Calculated properties

At the MACE-MPA-0 (machine-learned potential) level, NiPd (Pm-3m) (remark: doubtful: the cell is unstable against strain in DFT) shows a second-order elastic constant C11 of 145.5 GPa, a second-order elastic constant C12 of 174.5 GPa and a second-order elastic constant C44 of 111.8 GPa. According to PET-MAD-S 1.6 (machine-learned potential), Ag2CuBr3 (P-3m1) (remark: doubtful: the cell is unstable against strain in DFT) has a second-order elastic constant C11 of 8.03 GPa, a second-order elastic constant C12 of 89.01 GPa, a second-order elastic constant C13 of 43.05 GPa, a second-order elastic constant C33 of 64.13 GPa and a second-order elastic constant C44 of 7.06 GPa. At the rigid-ion Morse (force field) level, Mg2ZrO4 (Fd-3m) shows a second-order elastic constant C11 of 139.6 GPa, a second-order elastic constant C12 of 152.5 GPa and a second-order elastic constant C44 of 84.63 GPa. At the MACE-MPA-0 (machine-learned potential) level, Ca3HfCAs2 (P-6m2) shows a second-order elastic constant C11 of -176.4 GPa, a second-order elastic constant C12 of 277.8 GPa, a second-order elastic constant C13 of 49.32 GPa, a second-order elastic constant C33 of 60.19 GPa and a second-order elastic constant C44 of 21.27 GPa. At the SevenNet-l3i5 (machine-learned potential) level, AuCd (Pm-3m) (in the unit cell of AuZn) shows a second-order elastic constant C11 of 216.8 GPa, a second-order elastic constant C12 of 245.0 GPa and a second-order elastic constant C44 of 66.49 GPa. At the r²SCAN level, CoNiSi (F-43m) (remark: doubtful) shows a second-order elastic constant C11 of 200.9 GPa, a second-order elastic constant C12 of 220.9 GPa and a second-order elastic constant C44 of -155.0 GPa. At the SevenNet-l3i5 (machine-learned potential) level, Zn6WO8 (Fm-3m) shows a second-order elastic constant C11 of 125.0 GPa, a second-order elastic constant C12 of 141.5 GPa and a second-order elastic constant C44 of 54.08 GPa. According to MACE-MPA-0 (machine-learned potential), AgCu3Ni2Sn2 (R3m) has a second-order elastic constant C11 of 159.6 GPa, a second-order elastic constant C12 of 101.7 GPa, a second-order elastic constant C13 of 88.55 GPa, a second-order elastic constant C33 of 118.8 GPa and a second-order elastic constant C44 of 10.97 GPa. When Pt (Fm-3m) is measured, the C11 is 347 GPa (cubic, single crystal, 298 K) and the C12 is 245.8 GPa (single crystal, 300 K, inelastic X-ray scattering). According to PBEsol, Pt (remark: doubtful) has a second-order elastic constant C11 of 364.1 GPa and a second-order elastic constant C12 of 256.8 GPa. At the SevenNet-l3i5 (machine-learned potential) level, NbCu (R-3m) shows a second-order elastic constant C11 of 133.1 GPa, a second-order elastic constant C12 of 124.6 GPa, a second-order elastic constant C13 of 56.57 GPa, a second-order elastic constant C33 of 295.6 GPa and a second-order elastic constant C44 of 47.10 GPa. According to MACE-MPA-0 (machine-learned potential), AgCuAuSn (F-43m) has a second-order elastic constant C11 of 78.25 GPa, a second-order elastic constant C12 of 94.28 GPa and a second-order elastic constant C44 of 16.52 GPa. According to PBEsol, L12 Nb3Si (remark: doubtful: the cell is unstable against strain in DFT) has a second-order elastic constant C11 of 119.8 GPa, a second-order elastic constant C12 of 226.0 GPa and a second-order elastic constant C44 of 79.05 GPa. At the MACE-MPA-0 (machine-learned potential) level, Co2RuSi (Fm-3m) (remark: doubtful: the cell is unstable against strain in DFT) shows a second-order elastic constant C11 of 160.6 GPa, a second-order elastic constant C12 of 280.3 GPa and a second-order elastic constant C44 of -60.62 GPa. At the PET-MAD-S 1.6 (machine-learned potential) level, Sr3Nb2O8 (R-3m) (remark: doubtful: the cell is unstable against strain in DFT) shows a second-order elastic constant C11 of 109.5 GPa, a second-order elastic constant C12 of 48.73 GPa, a second-order elastic constant C13 of 73.64 GPa, a second-order elastic constant C33 of 217.3 GPa and a second-order elastic constant C44 of -1.17 GPa. At the PET-OMat-S (machine-learned potential) level, AgCuPdSn (R3m) shows a second-order elastic constant C11 of 146.1 GPa, a second-order elastic constant C12 of 106.5 GPa, a second-order elastic constant C13 of 69.69 GPa, a second-order elastic constant C33 of 167.1 GPa and a second-order elastic constant C44 of 6.36 GPa. At the GFN1-xTB (tight binding) level, CaF2-type NiSi2 shows a second-order elastic constant C11 of 96.55 GPa, a second-order elastic constant C12 of 97.38 GPa and a second-order elastic constant C44 of 18.53 GPa. According to PET-OMAD-S (machine-learned potential), NaCl-type LaSb has a second-order elastic constant C11 of 127.1 GPa, a second-order elastic constant C12 of 24.67 GPa and a second-order elastic constant C44 of -2.45 GPa. At the SevenNet-l3i5 (machine-learned potential) level, HfPdNi2Ge2 (P4mm) shows a second-order elastic constant C11 of 194.6 GPa, a second-order elastic constant C12 of 132.3 GPa, a second-order elastic constant C13 of 153.1 GPa, a second-order elastic constant C33 of 244.9 GPa and a second-order elastic constant C44 of -12.03 GPa. At the PET-OMat-S (machine-learned potential) level, WNi (R-3m) shows a second-order elastic constant C11 of 259.9 GPa, a second-order elastic constant C12 of 256.2 GPa, a second-order elastic constant C13 of 131.2 GPa, a second-order elastic constant C33 of 391.3 GPa and a second-order elastic constant C44 of 67.30 GPa. At the CHGNet 0.3.0 (machine-learned potential) level, hexagonal Na3Bi (P63/mmc) shows a second-order elastic constant C11 of 12.39 GPa, a second-order elastic constant C12 of 15.68 GPa, a second-order elastic constant C13 of 6.86 GPa, a second-order elastic constant C33 of 21.90 GPa and a second-order elastic constant C44 of 2.42 GPa. According to PET-OMAD-S (machine-learned potential), CaMgW2S8 (I-4) has a second-order elastic constant C11 of 71.85 GPa, a second-order elastic constant C12 of 47.51 GPa, a second-order elastic constant C13 of 34.53 GPa, a second-order elastic constant C33 of 40.55 GPa and a second-order elastic constant C44 of 10.12 GPa. According to PBEsol, Cu4NCl (P-43m) (remark: doubtful: the cell is unstable against strain in DFT) has a second-order elastic constant C11 of 77.97 GPa, a second-order elastic constant C12 of 84.35 GPa and a second-order elastic constant C44 of -1.88 GPa. According to PET-MAD-S 1.6 (machine-learned potential), BeSiN2 (P-6m2) has a second-order elastic constant C11 of 341.5 GPa, a second-order elastic constant C12 of 529.9 GPa, a second-order elastic constant C13 of -16.71 GPa, a second-order elastic constant C33 of 171.6 GPa and a second-order elastic constant C44 of -1.11 GPa. At the PET-OMat-S (machine-learned potential) level, Ni (Im-3m) (remark: doubtful: the cell is unstable against strain in DFT) shows a second-order elastic constant C11 of 155.2 GPa, a second-order elastic constant C12 of 222.4 GPa and a second-order elastic constant C44 of 156.4 GPa. According to SevenNet-l3i5 (machine-learned potential), Ga2NSb (P-4m2) (remark: doubtful: it relaxed to a cell whose proportions differ from the given one's by over 8%) has a second-order elastic constant C11 of 68.77 GPa, a second-order elastic constant C12 of 34.76 GPa, a second-order elastic constant C13 of 42.53 GPa, a second-order elastic constant C33 of 66.64 GPa and a second-order elastic constant C44 of 0.18 GPa. At the PET-OMAD-S+D3(BJ) (machine-learned potential) level, InGaSeTe (R3m) shows a second-order elastic constant C11 of 63.91 GPa, a second-order elastic constant C12 of 22.96 GPa, a second-order elastic constant C13 of 17.03 GPa, a second-order elastic constant C33 of 48.80 GPa and a second-order elastic constant C44 of -12.25 GPa. According to PET-OMat-S (machine-learned potential), double perovskite Cs2AgGaBr6 (remark: doubtful: the cell is unstable against strain in DFT) has a second-order elastic constant C11 of 19.31 GPa, a second-order elastic constant C12 of 24.33 GPa and a second-order elastic constant C44 of 10.45 GPa. At the PET-OMat-S (machine-learned potential) level, LiSbTe2 (R3m) shows a second-order elastic constant C11 of 32.26 GPa, a second-order elastic constant C12 of 35.36 GPa, a second-order elastic constant C13 of 10.25 GPa, a second-order elastic constant C33 of 17.08 GPa and a second-order elastic constant C44 of 7.00 GPa. At the PET-MAD-S 1.6 (machine-learned potential) level, SrHfCu2Sb4 (P4mm) shows a second-order elastic constant C11 of 102.2 GPa, a second-order elastic constant C12 of 51.99 GPa, a second-order elastic constant C13 of 46.68 GPa, a second-order elastic constant C33 of 70.79 GPa and a second-order elastic constant C44 of -19.01 GPa. According to MACE-MPA-0 (machine-learned potential), Cs4ZnPAs (R3m) has a second-order elastic constant C11 of 20.20 GPa, a second-order elastic constant C12 of 7.41 GPa, a second-order elastic constant C13 of 6.19 GPa, a second-order elastic constant C33 of 24.10 GPa and a second-order elastic constant C44 of 0.28 GPa. At the PBEsol level, HfGeO4 (P-4m2) shows a second-order elastic constant C11 of 279.3 GPa, a second-order elastic constant C12 of 259.7 GPa, a second-order elastic constant C13 of 88.70 GPa, a second-order elastic constant C33 of 255.3 GPa and a second-order elastic constant C44 of -77.09 GPa. At the MACE-MPA-0 (machine-learned potential) level, AgInOS (P3m1) (remark: doubtful: it relaxed to a cell whose proportions differ from the given one's by over 8%) shows a second-order elastic constant C11 of 71.77 GPa, a second-order elastic constant C12 of 44.05 GPa, a second-order elastic constant C13 of 56.49 GPa, a second-order elastic constant C33 of 101.1 GPa and a second-order elastic constant C44 of -1.03 GPa.